CoSi2 (cobalt disilicide) (space group P-3m1), external pressure of 4 GPa by optB88-vdW -> near-Fermi-level density of states (DOS, window half-width ≈ 0.2 eV) 0.543 states/eV per atom, mean Fermi velocity ⟨vF⟩ 4.405 10⁵ m/s
zirconium molybdenum sulfide ZrMoS4 (space group P2/m), external pressure of 8 GPa by rev-vdW-DF2 -> near-Fermi-level density of states (DOS, window half-width ≈ 0.2 eV) 0.530 states/eV per atom
niobium ruthenium oxide NbRuO4 (space group Cmmm) by DFT (r2SCAN) (remark: doubtful: the average over energy may be far from the value at the Fermi level itself, and can even change the other way) -> near-Fermi-level density of states (DOS, window half-width ≈ 0.2 eV) 0.586 states/eV per atom
Zr2TiPtSi4 (space group Pm) by DFT (r2SCAN) (remark: doubtful: the average over energy may be far from the value at the Fermi level itself, and can even change the other way) -> near-Fermi-level density of states (DOS, window half-width ≈ 0.2 eV) 0.413 states/eV per atom
thorium chromium silicide ThCr2Si2 (space group I4/mmm), (001) in-plane biaxial strain of +3% by DFT (PBEsol) -> near-Fermi-level density of states (DOS, window half-width ≈ 0.2 eV) 0.604 states/eV per atom, maximum site-projected spin moment 2.208 μ_B, strain energy per atom 15.82 meV atom⁻¹, average in-plane normal stress (+ tensile, − compressive) 5.593 GPa [experimental value: ThCr2Si2 (I4/mmm): ordered moment = 1.2 μB (for Cr, give or take 0.15, at 1.5 K, by neutron diffraction, on a powder)]
palladium iridium platinum germanide Pd3IrPt2Ge3 (space group Pm), (010) in-plane biaxial strain of +3% by r2SCAN+rVV10 -> near-Fermi-level density of states (DOS, window half-width ≈ 0.2 eV) 0.352 states/eV per atom
intermetallic Ag5NiSn2 (space group Pm), under biaxial strain of +1% in the (100) plane, other dimensions fixed by DFT (PBE) -> near-Fermi-level density of states (DOS, window half-width ≈ 0.2 eV) 0.415 states/eV per atom
intermetallic MnPt2Al (space group Fm-3m) by DFT (PBEsol) -> near-Fermi-level density of states (DOS, window half-width ≈ 0.2 eV) 0.499 states/eV per atom, mean Fermi velocity ⟨vF⟩ 6.302 10⁵ m/s, spin polarisation in the vicinity of the Fermi level -18.11 %, maximum site-projected spin moment 3.594 μ_B
manganese aluminum boride Mn3AlB (space group Pm-3m), external pressure of 10 GPa by DFT (r2SCAN) -> near-Fermi-level density of states (DOS, window half-width ≈ 0.2 eV) 0.542 states/eV per atom, spin polarisation in the vicinity of the Fermi level -0.72 %, maximum site-projected spin moment 3.015 μ_B
chromium titanium hafnium nitride CrTiHfN3 (space group Imm2), (001) in-plane biaxial strain of +1% by rSCAN -> near-Fermi-level density of states (DOS, window half-width ≈ 0.2 eV) 0.306 states/eV per atom, spin polarisation in the vicinity of the Fermi level -25.10 %, maximum site-projected spin moment 2.743 μ_B
intermetallic HfTiW2Mo2 (space group Imm2) by DFT (PBEsol) -> near-Fermi-level density of states (DOS, window half-width ≈ 0.2 eV) 0.488 states/eV per atom
rutile niobium(IV) oxide by DFT (PBEsol) -> near-Fermi-level density of states (DOS, window half-width ≈ 0.2 eV) 0.497 states/eV per atom, energy difference ΔE with respect to the C2/m phase -14.53 meV atom⁻¹
TaVCSn (space group Pmm2), constrained to the GeVCSn lattice by LAK -> near-Fermi-level density of states (DOS, window half-width ≈ 0.2 eV) 0.684 states/eV per atom, mean Fermi velocity ⟨vF⟩ 1.924 10⁵ m/s
TaTiGeSi3 (space group C2), constrained to the HfTiGeSi3 lattice by revPBE -> near-Fermi-level density of states (DOS, window half-width ≈ 0.2 eV) 0.304 states/eV per atom
NiAs-type cobalt monoarsenide by DFT (PBEsol) -> near-Fermi-level density of states (DOS, window half-width ≈ 0.2 eV) 0.688 states/eV per atom
tantalum titanium silicide TaTiSi2 (space group Cmmm), (001) in-plane biaxial strain of -3% by DFT (PBEsol) -> near-Fermi-level density of states (DOS, window half-width ≈ 0.2 eV) 0.533 states/eV per atom, strain energy per atom 17.76 meV atom⁻¹, average in-plane normal stress (+ tensile, − compressive) -6.446 GPa